Simulation summary

When the (001) surface plane of Ta2HfC3 in Immm (9.6-Å-thick slab) is calculated with DFT-PBE, the density of states within about 0.2 eV of the Fermi level is 0.360 states/eV per atom.
When the (110) surface plane of rock salt MgSe in Fm-3m (7.8-Å-thick slab) is calculated with WC (remark: doubtful: it includes the strain energy of another functional's geometry), the surface energy is 0.75 J/m².
When WNbS2Se2 in P3m1 is calculated with GFN1-xTB (tight binding), the density of states within about 0.4 eV of the Fermi level is 0.524 states/eV per atom.
We ran DFT-PBEsol on the (100) surface of Co2Al3 in C2/m (14.8 Å film) (remark: doubtful: the cells may differ in a second way, such as a distortion that only some of them made, so their differences needn't come from the stated change) and found that its density of states within about 0.2 eV of the Fermi level is 0.560 states/eV per atom.
We ran RPBE on the (100) surface of Pt2GeSi in Pmma (7.5 Å film) and found that its density of states within about 0.2 eV of the Fermi level is 0.300 states/eV per atom.
When a neutral W vacancy (next to 2 Mo, 1 S and 5 Te) in W3MoS4Te4 in Pm (24-atom cell) is calculated with DFT-PBE (remark: doubtful), the density of states within about 0.4 eV of the Fermi level is 0.385 states/eV per atom.
We ran DFT (r2SCAN) on the (001) surface of RuIn3 in P42/mnm (7.2 Å film) and found that its surface energy is 1.41 J/m².
We ran DFT-PBE on the (110) surface plane of TiS2 in I-42d (9.6-Å-thick slab) (remark: doubtful: the cells may differ in a second way, such as a distortion that only some of them made, so their differences needn't come from the stated change) and found that its electron affinity is 5.34 eV.
When Al2Ga2InSbAs4 in Cm is calculated with AM05 (remark: doubtful: it includes the strain energy of another functional's geometry), the energy of mixing from InGa2Al2Sb5 and InGa2Al2As5 in the Cm structure is 14.12 meV/atom.
We ran r2SCAN+rVV10 on a neutral Li monovacancy (V_{Li}) in LiF (cell size N_atoms = 32) and found that its net spin moment of the cell is 1 μB and its largest spin moment on one atom is 0.091 μB.
When substitutional Mg on the In site (Mg_{In}) (site 2 of 2) in GaIn2P3 in P3m1 (sublattice concentration 1/8) is calculated with DFT (LDA), the lattice constant a is 3.998 Å, the lattice constant c is 9.931 Å, the mean distance from the doped site to its 4 nearest neighbours is 2.464 Å and the change in volume per atom is -0.630 %.
When NiPtGe2 in P21/m is calculated with DFT-PBE, the shortest distance between two atoms is 2.358 Å.
When Ga2AlIn3Cu6O12 in P-31m is calculated with DFT-PBE, the density is 5.932 g/cm³, the mean distance to the nearest neighbour is 1.925 Å, the lattice constant a is 5.480 Å, the lattice constant c is 11.67 Å, the mean distance from Ga to its 6 nearest neighbours is 2.085 Å and the mean distance from Al to its 6 nearest neighbours is 1.999 Å.
When the (010) surface plane of SnZnPAs in Cc (4.1-Å-thick slab) is calculated with HSE03, the calculated band gap is 1.44 eV.
When SnSi5 in Imm2 is calculated with DFT (LDA) (remark: doubtful: the gap is so narrow that the bands may be inverted), the hole mass (harmonic mean over directions) is 0.186 m_e.
We ran DFT (LDA) on a neutral Mo-on-Ta antisite (Mo_{Ta}) (site 2 of 2) in MoTiTa2S8 in Pmm2 (relative to the pure elements, supercell of 24 atoms) (remark: doubtful: it includes the strain energy of another functional's geometry) and found that its defect formation energy is 0.55 eV.
When the (010) surface plane of Ta2O5 in Pmmn (19.5-Å-thick slab) is calculated with DFT-PBEsol, the ionization potential is 5.64 eV.
We ran DFT-PBEsol on the (11-20) surface plane of SnGe4STe4 in R3m (6.3-Å-thick slab) and found that its mean distance to the nearest neighbour is 2.630 Å, its distance between the film's outermost nuclei is 4.184 Å and its shortest distance between two atoms is 2.443 Å.
When WSnS2Te2 in Imm2 is calculated with PET-MAD-S 1.6 (machine-learned potential), the energy of formation is -0.38 eV per atom.
When the (10-11) surface of alpha-quartz GeO2 in P3221 (10.5 Å film) is calculated with DFT (r2SCAN) (remark: doubtful: it includes the strain energy of another functional's geometry), the surface energy is 1.43 J/m².
When trigonal Se in P3221 is calculated with revPBE+D3(BJ), the volume is 23.3 Å³ per atom. When it is measured, the volume is 27.26 Å³/atom (diffraction).
We ran HSE06@PBE on the (0001) surface of InGaO3 in R-3 (18.8 Å film) and found that its calculated smallest direct gap is 3.309 eV. When bulk InGaO3 (β-Ga2O3 type, C2/m) is measured, the band gap is 3.3 eV (approximate).
When Sn2PbSi in Pmm2 is calculated with PBEsol+D3(BJ), the density of states within about 0.4 eV of the Fermi level is 0.166 states/eV per atom.
When ZnBe3S2Se2 in R3m is calculated with DFT-PBEsol, the hole mass (harmonic mean over directions) is 0.425 m_e, the shear modulus (Hill average) is 47.98 GPa, the Young's modulus (Hill average) is 120.5 GPa, the elastic constant C11 is 148.7 GPa and the elastic constant C12 is 47.23 GPa.